We ran GGA-PBE on CrVO4 [No. 65] (-3% uniaxial strain along [001]) and found that its unit-cell edge length a is 6.419 angstrom, its b-axis length is 6.491 angstrom, its length of lattice vector c is 2.795 angstrom, its density is 4.760 g/cm³, its nearest-neighbor distance averaged over all atoms is 1.902 angstrom and its shortest O nearest-neighbour distance is 1.902 angstrom. We ran GGA-PBEsol on AgCrS2 [No. 160] (spins ferromagnetic) and found that its unit-cell edge length a is 3.475 angstrom, its length of lattice vector c is 19.99 angstrom, its density is 5.338 g/cm³ and its nearest-neighbor distance averaged over all atoms is 2.374 angstrom. In experiments on AgCrS2 (R3m), a = 3.487 Å. We ran GGA-PBEsol on Ti4CrMoN6 [C2/m] and found that its unit-cell edge length a is 5.143 angstrom, its b-axis length is 8.910 angstrom, its length of lattice vector c is 5.138 angstrom, its density is 6.344 g/cm³, its nearest-neighbor distance averaged over all atoms is 2.069 angstrom and its angle between the a and c axes of the conventional cell is 109.7 °. We ran GGA-PBE on NaCuO [No. 139] (-1.2% biaxial strain in the (001) plane) and found that its unit-cell edge length a is 8.783 angstrom, its length of lattice vector c is 4.791 angstrom, its density is 3.685 g/cm³, its nearest-neighbor distance averaged over all atoms is 2.015 angstrom, its shortest Na nearest-neighbour distance is 2.365 angstrom and its largest Na–ligand distance in the first coordination shell is 2.408 angstrom. As measured, unstrained NaCuO (I4/mmm) has a = 8.861, c = 4.666 Å (diffraction). We ran GGA-PBEsol on HgZn4S3Se2 [No. 8] (-2% biaxial strain in the (0001) plane) and found that its unit-cell edge length a is 6.646 angstrom, its b-axis length is 3.837 angstrom, its length of lattice vector c is 16.64 angstrom, its density is 5.655 g/cm³, its nearest-neighbor distance averaged over all atoms is 2.356 angstrom and its shortest Zn nearest-neighbour distance is 2.304 angstrom. When TiMoCoAl [No. 47] (-1.5% biaxial strain in the (010) plane) is calculated with GGA-PBE, the unit-cell edge length a is 3.157 angstrom, the b-axis length is 4.151 angstrom, the length of lattice vector c is 4.219 angstrom, the density is 6.900 g/cm³, the nearest-neighbor distance averaged over all atoms is 2.607 angstrom and the shortest Co nearest-neighbour distance is 2.607 angstrom. When Ge3Si2C [P3m1] is calculated with GGA-PBE, the unit-cell edge length a is 3.753 angstrom, the length of lattice vector c is 9.288 angstrom, the density is 4.193 g/cm³, the nearest-neighbor distance averaged over all atoms is 2.215 angstrom, the shortest Ge nearest-neighbour distance is 2.007 angstrom and the largest Ge–ligand distance in the first coordination shell is 2.444 angstrom. We ran GGA-PBEsol on ordered Sn0.375Ge0.375Si0.25 [No. 25] and found that its unit-cell edge length a is 4.174 angstrom, its b-axis length is 4.223 angstrom, its length of lattice vector c is 11.93 angstrom, its density is 4.976 g/cm³, its nearest-neighbor distance averaged over all atoms is 2.537 angstrom and its shortest Si nearest-neighbour distance is 2.466 angstrom. We ran r2SCAN meta-GGA on Y3TiO6 [P-62m] (+2% biaxial strain in the (0001) plane) and found that its unit-cell edge length a is 6.965 angstrom, its length of lattice vector c is 4.172 angstrom, its density is 3.890 g/cm³, its nearest-neighbor distance averaged over all atoms is 2.068 angstrom, its shortest Ti nearest-neighbour distance is 1.902 angstrom and its largest Ti–ligand distance in the first coordination shell is 2.086 angstrom. When Ga3PAs2 [No. 156] is calculated with GGA-PBE, the unit-cell edge length a is 4.006 angstrom, the length of lattice vector c is 9.811 angstrom, the density is 4.750 g/cm³ and the nearest-neighbor distance averaged over all atoms is 2.433 angstrom. When a sheet of Hf2Ti2S4TeSe3 (-1.5% uniaxial strain along a shortest lattice vector) is calculated with r2SCAN meta-GGA, the unit-cell edge length a is 7.154 angstrom, the b-axis length is 12.60 angstrom, the nearest-neighbor distance averaged over all atoms is 2.509 angstrom, the separation of the outermost nuclei along the surface normal is 3.419 angstrom, the shortest Ti nearest-neighbour distance is 2.423 angstrom and the largest Ti–ligand distance in the first coordination shell is 2.827 angstrom. When MgZnSSe [No. 156] (+1% biaxial strain in the (0001) plane) is calculated with GGA-PBE, the unit-cell edge length a is 4.078 angstrom, the length of lattice vector c is 26.29 angstrom, the density is 3.521 g/cm³, the nearest-neighbor distance averaged over all atoms is 2.456 angstrom, the shortest Mg nearest-neighbour distance is 2.462 angstrom and the largest Mg–ligand distance in the first coordination shell is 2.593 angstrom.